Calculated properties

According to GGA-PBE, Pd4TeS7 in R3 has a calculated band-gap energy of 0.00 eV. According to GGA-PBEsol, ordered CdS$_{0.8}$Se$_{0.2}$ in R3m has a calculated band-gap energy of 0.66 eV. At the PBE+rVV10L level, YScInN$_3$ in Imm2 shows a calculated band-gap energy of 1.16 eV. At the HSEsol level, the In$_2$GaSbAs$_2$ (11$\bar{2}$0) surface in P3m1 (8.8 Å thick film) shows a calculated band-gap energy of 1.35 eV. At the HSE06@PBE level, the (100) surface of MgZn3S4 in Pmn21 (9.6 Å film) shows a calculated band-gap energy of 3.94 eV. In experiments on Zn0.75Mg0.25S (alloy, P63mc), the band gap is 3.95 eV (film, 300 K, optical transmission). According to HSE06@PBE, a sheet of BiSbS3 in Cm (1 layer) has a calculated band-gap energy of 1.78 eV. At the PBE0 level, ordered InSe$_{0.75}$S$_{0.25}$ in R3m shows a calculated band-gap energy of 1.62 eV. At the GGA-PBEsol level, the CsCl-type CoGa (110) surface (6.1 Å thick film) shows a calculated band-gap energy of 0.00 eV. According to RPBE+D3, Al6N3AsP2 in P31m has a calculated band-gap energy of 0.00 eV. According to DFT-LDA, BaTl$_2$ in P6$_3$/mmc has a calculated band-gap energy of 0.00 eV. At the SCAN level, a (010) slab of Cd$_2$SnO$_4$ (~10 Å thick) shows a calculated band-gap energy of 1.06 eV. At the GGA-PBE level, the Sr$_2$AgAuBi$_2$ (11$\bar{2}$0) surface in P$\bar{6}$m2 (7.4 Å thick film) shows a calculated band-gap energy of 0.00 eV.